Computed values

r2SCAN meta-GGA predicts that Ca2FeOsO6 [P21/m] has a volume of 11.4 Å³/atom.
r2SCAN meta-GGA gives Na2As2Se3S [P1] a volume of 25.9 Å³/atom.
r2SCAN meta-GGA predicts that Mn2Co3 [I4/mmm] has a volume of 11.8 Å³/atom.
r2SCAN meta-GGA predicts that LiPt2O3 [C2/m] (nonmagnetic calculation) has a volume of 13.2 Å³/atom.
r2SCAN+rVV10 gives TaMnAs2F [Ima2] a volume of 17.7 Å³/atom.
r2SCAN+U predicts that Ca3Y2Mn4O11 [P1] has a volume of 13.7 Å³/atom.
r2SCAN meta-GGA gives Fe2GeSe5 [C2] a volume of 25.6 Å³/atom.
r2SCAN meta-GGA predicts that TlCuZnS2 [I-4m2] has a volume of 20.2 Å³/atom.
r2SCAN+rVV10 predicts that Cs2Co3S4 [Ibam] has a volume of 23.9 Å³/atom. In the lab, it shows a volume of 24.73 Å³/atom (diffraction).
HSE06 hybrid DFT predicts that CsBiInF7 [Amm2] has a volume of 17.9 Å³/atom.
r2SCAN meta-GGA predicts that Ca4Y3Ir3 [Im-3m] has a volume of 26.1 Å³/atom.
HSE06 hybrid DFT gives Hf2TiO6 [P21/c] a volume of 11.1 Å³/atom.